{"compound": "MnFe₂Al", "space_group": "I4/mmm", "method": "GGA-PBEsol", "cell length a [Å]": 3.960, "lattice constant c [Å]": 5.587, "crystal density [g/cm3]": 7.340, "average nearest-neighbor distance ⟨dNN⟩ [Å]": 2.423, "shortest bond length from Al to its first coordination sphere [Å]": 2.423, "d_max from Al to its first coordination shell [Å]": 2.423}
{"compound": "ordered Hf₀.₅Ti₂.₅CN", "space_group": "C2", "method": "GFN1-xTB (tight binding)", "frequency of the lowest Γ-point optical mode (negative values denote imaginary frequencies) [cm^-1]": 109.9}
{"compound": "NbWAl10", "space_group": "P312", "system": "+2% biaxial strain in the (0001) plane", "method": "r²SCAN", "strain energy per atom [meV/atom]": 10.07, "average in-plane stress (tensile positive) [GPa]": 4.947}
{"compound": "InGaNAs", "space_group": "R3m", "system": "(112̄0) in-plane biaxial strain of +1%", "method": "DFT-LDA", "mean atomic volume [Å³/atom]": 18}
{"compound": "ordered Si₀.₅Ge₀.₅", "space_group": "P3̄m1", "system": "-3% strain applied along the [0001] axis", "method": "GFN1-xTB (tight binding)", "strain energy per atom [meV/atom]": 8.564, "uniaxial normal stress (compression negative) [GPa]": -3.933}
{"compound": "ZrPtNi₂Si₄", "space_group": "Pm", "method": "SevenNet-l3i5 (machine-learned potential)", "remark": "doubtful: it relaxed to a cell whose proportions differ from the given one's by over 8%", "formation energy from the elements [eV atom⁻¹]": -0.6}
{"compound": "Ge3SiC2", "space_group": "P3m1", "system": "at 1 GPa", "method": "GFN1-xTB (tight binding)", "mean atomic volume [Å³/atom]": 16}
{"compound": "FePI", "space_group": "Pmn21", "system": "+2% uniaxial strain along [010]", "method": "MACE-MPA-0 (machine-learned potential)", "remark": "doubtful: it relaxed to a cell whose proportions differ from the given one's by over 8%", "frequency of the lowest Γ-point optical mode (negative values denote imaginary frequencies) [cm^-1]": 61.07}
{"compound": "LiCuO", "space_group": "I4/mmm", "system": "+1.12% shear, axes [110] and [001]", "method": "rigid-ion Morse (force field)", "strain energy per atom [meV/atom]": -0.018, "stress in shear [GPa]": -0.044}
{"compound": "EuCo₂NiSn₂", "space_group": "P6̄2m", "method": "PBE+U", "cell length a [Å]": 9.370, "lattice constant c [Å]": 4.311}
{"compound": "Ti₅Nb₂C₃N₄", "space_group": "R3m", "system": "P = 4 GPa", "method": "GGA-PBE", "relative volume change [%]": -1.417}
{"compound": "CoNiSi2", "space_group": "Pmn21", "system": "-0.5% biaxial strain in the (100) plane", "method": "PET-OMAD-S (machine-learned potential)", "mean atomic volume [Å³/atom]": 12}
{"compound": "L12 LaPb₃", "experimental value": "volume 30.16 Å³/atom (diffraction)", "method": "r²SCAN", "mean atomic volume [Å³/atom]": 30}
{"compound": "TaVS5", "space_group": "I4mm", "method": "GGA-PBEsol", "D(E) averaged from about 0.2 eV below to about 0.2 eV above EF [states/eV per atom]": 0.574}
{"compound": "ordered PbS₀.₂₅Se₀.₂₅Te₀.₅", "space_group": "Pm", "method": "rVV10", "crystal density [g/cm3]": 7.456, "average nearest-neighbor distance ⟨dNN⟩ [Å]": 3.007, "cell length a [Å]": 4.583, "lattice parameter b [Å]": 4.500, "lattice constant c [Å]": 12.91, "lattice angle β of the conventional cell [deg]": 90.50}
{"compound": "zinc-blende Sn₀.₅Ge₀.₅", "method": "GGA-PBE", "remark": "doubtful", "D(E) averaged from about 0.2 eV below to about 0.2 eV above EF [states/eV per atom]": 0.062}
{"compound": "FeNiSbI", "space_group": "P3m1", "method": "PET-OMat-S (machine-learned potential)", "remark": "doubtful: it relaxed to a cell whose proportions differ from the given one's by over 8%; without LO-TO splitting", "highest Γ-point phonon frequency [cm^-1]": 183}
{"compound": "Eu₂Mn₃O₅", "space_group": "Immm", "method": "PBE+U", "cell length a [Å]": 3.442, "lattice parameter b [Å]": 4.238, "lattice constant c [Å]": 19.23}
{"compound": "Ba₃SnTi₂O₉", "space_group": "P4/mmm", "method": "PBE+U", "directional harmonic mean hole mass ⟨1/mh*⟩⁻¹ [m_0]": 1.174}
{"compound": "ordered In₀.₅GaAl₀.₅O₃", "space_group": "R3", "system": "+3% strain applied along the [0001] axis", "method": "HSE06@PBE", "calculated minimum direct band gap [eV]": 4.238}
{"compound": "ordered In₀.₅Al₀.₅As₀.₅Sb₀.₅", "space_group": "Pmm2", "method": "GGA-PBEsol", "S-wave velocity of the polycrystalline material [km/s]": 2.355, "Debye temperature (elastic) [K]": 256.0}
{"compound": "Mn2FeCo", "space_group": "Pmm2", "system": "-1% uniaxial strain along [001]", "method": "GGA-PBE", "remark": "doubtful", "D(E) averaged from about 0.2 eV below to about 0.2 eV above EF [states/eV per atom]": 1.164, "mean Fermi speed [10⁵ m/s]": 2.702, "strain energy per atom [meV/atom]": 1.339, "uniaxial normal stress (compression negative) [GPa]": -4.325}
{"compound": "antiperovskite Ca3SnO", "space_group": "Pm-3m", "method": "GGA-PBE", "remark": "without LO-TO splitting", "highest Γ-point phonon frequency [cm^-1]": 280}
{"compound": "mikasaite (Fe₂S₃O₁₂)", "system": "(0001) in-plane biaxial strain of -1%", "experimental value": "unstrained Fe2S3O12 (R-3): volume 12.75 Å³/atom (diffraction)", "method": "GGA-PBEsol", "mean atomic volume [Å³/atom]": 13}
{"compound": "AuInSn₂", "space_group": "P4mm", "method": "PET-OMAD-S (machine-learned potential)", "remark": "without LO-TO splitting", "highest Γ-point phonon frequency [cm^-1]": 112}
{"compound": "Si2N2O", "space_group": "Cmc21", "system": "+2% biaxial strain in the (001) plane", "experimental value": "unstrained Si2N2O (Cmc21): volume 11.70 Å³/atom (diffraction)", "method": "SevenNet-l3i5+D3(BJ) (machine-learned potential)", "mean atomic volume [Å³/atom]": 12}
{"compound": "Cs₂V₂Al₂O₇", "space_group": "Cm", "method": "PBE+U", "cell length a [Å]": 11.62, "lattice parameter b [Å]": 8.742, "lattice constant c [Å]": 5.810, "lattice angle β of the conventional cell [deg]": 119.1}
{"compound": "PbFI", "system": "sheet, biaxially strained in plane by -0.75%", "method": "vdW-DF-cx", "strain energy per atom [meV/atom]": 0.603, "average in-plane stress σ2D (+ tensile, − compressive) [N/m]": -0.444}
{"compound": "ordered Li₂CdSn₀.₅Ge₀.₅S₄", "space_group": "Pm", "method": "PBE+D3(BJ)", "calculated electronic band gap [eV]": 2.2}
{"compound": "β′-AgZn", "experimental value": "a = 3.162 Å (CsCl type (B2))", "method": "GGA-PBEsol", "crystal density [g/cm3]": 9.493, "average nearest-neighbor distance ⟨dNN⟩ [Å]": 2.700, "cell length a [Å]": 3.118, "avg. NN distance at the Ag site (8 neighbors) [Å]": 2.700}
{"compound": "InCuO", "space_group": "Cmme", "system": "P = 1.5 GPa", "method": "GGA-PBEsol", "cell length a [Å]": 5.955, "average nearest-neighbor distance ⟨dNN⟩ [Å]": 1.994, "shortest bond length from In to its first coordination sphere [Å]": 2.304, "d_max from In to its first coordination shell [Å]": 2.304}
{"compound": "VReS₄", "system": "sheet, uniaxially strained by +4.5% along a shortest lattice vector, transverse dimensions unchanged", "method": "HSE", "calculated minimum direct band gap [eV]": 1.603}